ordered Hf0.5Ti0.5O2 (#7) by SevenNet-0+D3(BJ) (machine-learned potential) => heat of formation -3.37 eV/atom; vs experiment: HfTiO4 (orthorhombic alpha-PbO2 type, disordered, Pbcn): formation enthalpy -2034 kJ/mol (powder, 298 K, oxide-melt solution calorimetry with tabulated oxide enthalpies)
ordered PbGeSeTe0.5S0.5 (#6) by rVV10 => heat of formation -0.33 eV/atom
ordered In0.5Ga0.5Se0.5Te0.5 (#187) by r2SCAN+D3(BJ) => heat of formation -0.54 eV/atom
Eu6Al22Sn (#225) by PBE+U => heat of formation -0.16 eV/atom
CuAl2-type Ta2Ni (I4/mcm) by LDA (remark: doubtful: it includes the strain energy of another functional's geometry) => heat of formation -0.24 eV/atom
Y5Ni19B6 (#191) by PBE => heat of formation -0.48 eV/atom
Mg3Cu3P4 (P-43m) by PBE => heat of formation -0.21 eV/atom
Cd7S5Se2 (#160) by rSCAN (remark: doubtful: it includes the strain energy of another functional's geometry) => heat of formation -0.77 eV/atom
YScInN3 (#65) by RPBE (remark: doubtful: it includes the strain energy of another functional's geometry) => heat of formation -0.88 eV/atom
ScTaO4 (#4) by PBEsol => heat of formation -3.25 eV/atom
PNbSe4 (#65) by PBE => heat of formation -0.18 eV/atom
wurtzite CrSe by PET-OMat-S (machine-learned potential) => heat of formation -0.17 eV/atom
Na6TiV2F18 (P-3m1) by PBE+U => heat of formation -3.21 eV/atom
Cu5ZnO6 (#38) by MACE-MPA-0 (machine-learned potential) => heat of formation -0.73 eV/atom
HoFe10Si2 (#71) by PBE => heat of formation -0.25 eV/atom
Hf3Si3As8 (#44) by TPSS (remark: doubtful: it includes the strain energy of another functional's geometry) => heat of formation -0.19 eV/atom
Be3Ga (P-6m2) by PBE (remark: doubtful: it includes the strain energy of another functional's geometry) => heat of formation 0.37 eV/atom
Zr3Si3N8 (R3) by PBEsol (remark: doubtful: it includes the strain energy of another functional's geometry) => heat of formation -1.42 eV/atom
GaAlN2 (R3m) by PBEsol => heat of formation -1.05 eV/atom
ordered In0.75Al0.25As (#25) by LDA => heat of formation -0.28 eV/atom
ScVNb2O8 (#21) by WC (remark: doubtful: it includes the strain energy of another functional's geometry) => heat of formation -2.88 eV/atom
Cd6S5Te (#156) by revPBE => heat of formation -0.61 eV/atom
LaIr3Si2 (#191) by PBE => heat of formation -0.93 eV/atom
3C-SiC (#216) by r2SCAN => heat of formation -0.36 eV/atom; vs experiment: formation enthalpy -65.3 kJ/mol (cubic, beta, 298.15 K)